1. thortveitite-type zinc diphosphate: HSE volume 11 A^3/atom [expt.: Zn2P2O7 (C2/c): volume 11.02 Å³/atom (350 K, diffraction)]
2. orthorhombic CaAgSb (space group Pnma, #62): a learned potential, at 300 K with vibrations, on a structure that the potential relaxed and DFT didn't finite-temperature volume V at 300 K (MLIP, vibrations included) 24.72 A^3/atom [expt.: volume 24.75 Å³/atom (diffraction)]